| compound | space group | system | functional | remark | calculated band gap [eV] | experimental value |
|---|---|---|---|---|---|---|
| RhIrO4 | Cmmm, orthorhombic | +2% (100) biaxial strain | GGA-PBEsol | - | 0.0 | - |
| PdNiSi2 | P21, monoclinic | +1% (010) biaxial strain | GGA-PBEsol | - | 0.0 | - |
| LaAgO3 | Pm-3m | - | GGA-PBE | - | 0.0 | - |
| rock-salt InN | - | - | PBEsol+SOC | doubtful: the gap is so narrow that the bands may be crossed or inverted | 0.0 | InN (P63mc): band gap = 0.7 eV (photoluminescence) |
| MoReS2Se2 | P-6m2, hexagonal | - | revTPSS | - | 0.0 | - |
| ordered W0.5Mo0.5S1.5Se0.5 | P3m1, trigonal | -1.5% (0001) biaxial strain | GW (G₀W₀@PBE) | - | 1.2 | - |
| As | Pm-3m | - | PW91+SOC | - | 0.0 | As (Cmce): band gap = 0.29 eV (quoted from a scanning tunnelling study) |
| SrPbSiGeO6 | Pmmm, orthorhombic | +3% (001) biaxial strain | HSE06+D3(BJ) | doubtful: the step to a band edge, which was taken from another method's bands, may not hold here | 1.2 | - |
| SrAl2SnO6 | R32, rhombohedral | - | SCAN | - | 1.2 | - |
| CdSnO2 | Pm, monoclinic | in the MgSnO2 lattice | HSE | - | 0.9 | - |
| PbHfO3 | P4mm, tetragonal | - | HSE | - | 3.3 | PbHfO3 (perovskite, Pbam): band gap = 3.4 eV (optical measurement) |
| WZrS3Se | P3m1, trigonal | - | r2SCAN+D3(BJ) | - | 0.0 | - |
| In2As3Al3N8 | Pm, monoclinic | - | LDA | - | 0.7 | - |
| HgAsSe2 | R-3m, rhombohedral | in the HgSbSe2 lattice | GGA-PBE | - | 0.0 | - |
| KNbCl6 | F-43m, cubic | (001) in-plane biaxial strain of +2.4%, no out-of-plane cell relaxation | HSE | - | 3.1 | - |
| Sr3ZrTi2O9 | P-3m1, trigonal | +2.25% [11-20]/[0001] shear strain | HSE | - | 3.7 | - |